{"compound": "C6H14S2Te", "space_group": "P-1", "method": "r²SCAN+rVV10 shifted to the HSE06 gap", "long-wavelength index of refraction": 1.91, "ε_inf": 3.66, "refractive index at 589 nm": 1.99, "long-wavelength birefringence": 0.306, "birefringence (λ = 589 nm)": 0.389, "V-number": 16}
{"compound": "cubic perovskite SrTiO3", "measured": "refractive index 2.3853 (at 640 nm), electronic permittivity 5.1 (cubic perovskite, single crystal, ellipsometry)", "method": "r²SCAN shifted to the HSE06 gap", "long-wavelength index of refraction": 2.23, "ε_inf": 4.96, "refractive index at 589 nm": 2.32, "V-number": 18, "photon energy at which the direct absorption coefficient reaches 1 μm⁻¹ [eV]": 3.72, "computed onset energy in excess of the band gap E_g [eV]": 0.39}
{"compound": "B1 KH", "measured": "refractive index 1.453 (cubic, at 589 nm)", "method": "r²SCAN shifted to the HSE06 gap", "long-wavelength index of refraction": 1.58, "ε_inf": 2.49, "refractive index at 589 nm": 1.62, "V-number": 18, "photon energy at which the direct absorption coefficient reaches 1 μm⁻¹ [eV]": 4.50, "computed onset energy in excess of the band gap E_g [eV]": 0.00}
{"compound": "Y2Ti2O5S2", "space_group": "I4/mmm, no. 139", "method": "r²SCAN shifted to the HSE06 gap", "long-wavelength index of refraction": 2.38, "ε_inf": 5.65, "refractive index at 589 nm": 2.50, "long-wavelength birefringence": 0.041, "birefringence (λ = 589 nm)": 0.059, "photon energy at which the direct absorption coefficient reaches 1 μm⁻¹ [eV]": 2.80}
{"compound": "MgHfN2", "space_group": "Pnma, no. 62", "method": "r²SCAN shifted to the HSE06 gap", "long-wavelength index of refraction": 2.37, "ε_inf": 5.60, "refractive index at 589 nm": 2.47, "long-wavelength birefringence": 0.104, "birefringence (λ = 589 nm)": 0.146, "photon energy at which the direct absorption coefficient reaches 1 μm⁻¹ [eV]": 3.18}
{"compound": "C18H15NO5", "space_group": "Cc, no. 9", "method": "r²SCAN+rVV10 shifted to the HSE06 gap", "long-wavelength index of refraction": 1.71, "ε_inf": 2.93, "refractive index at 589 nm": 1.75, "long-wavelength birefringence": 0.202, "birefringence (λ = 589 nm)": 0.227, "V-number": 26}
{"compound": "Cs2RaAm2O7", "space_group": "I4/mmm", "method": "r²SCAN shifted to the HSE06 gap", "long-wavelength index of refraction": 2.13, "ε_inf": 4.54, "refractive index at 589 nm": 2.23, "long-wavelength birefringence": 0.065, "birefringence (λ = 589 nm)": 0.050, "V-number": 12}
{"compound": "PbBi2Po4", "space_group": "R-3m, no. 166", "method": "r²SCAN+rVV10 shifted to the HSE06 gap", "long-wavelength index of refraction": 6.70, "ε_inf": 44.9, "refractive index at 589 nm": 3.20, "long-wavelength birefringence": 0.123, "birefringence (λ = 589 nm)": 0.917, "photon energy at which the direct absorption coefficient reaches 1 μm⁻¹ [eV]": 0.64}